At the PBE0@PBE level, LiGaS2 (Cm) shows a computed VBM–CBM gap of 2.5 eV. Experimentally, LiGaS2 (orthorhombic Pna21) has a band gap of 4.15 eV (single crystal, optical absorption).